Simulation summary

Formula	Space group	Case	Method	Remark	Result	measured
Al3B5N8	P3m1, trigonal	-	PET-OMat-S (machine-learned potential)	doubtful: it includes the strain energy of another functional's geometry	ΔE_f -0.57 eV per atom	-
B2 TiZn	Pm-3m, cubic	-	PBEsol+SOC	-	computed band gap 0.00 eV	-
ordered Ge0.25Si0.75	P3m1, trigonal	-2% biaxial strain in the (10-10) plane	SevenNet-0 (machine-learned potential)	without LO-TO splitting	maximum zone-center phonon frequency (no LO-TO splitting) 400 cm^-1	Ge0.25Si0.75 (diamond-type random alloy, Fd-3m): highest zone-centre phonon = 502 cm⁻¹ (film, 300 K, Raman scattering)
Sc2O3 (scandium oxide)	Pna21, orthorhombic	-	MACE-MPA-0 (machine-learned potential)	-	volume per atom 12.6 Å³ per atom	Sc2O3 (Ia-3): volume = 11.89 Å³/atom (296 K, diffraction)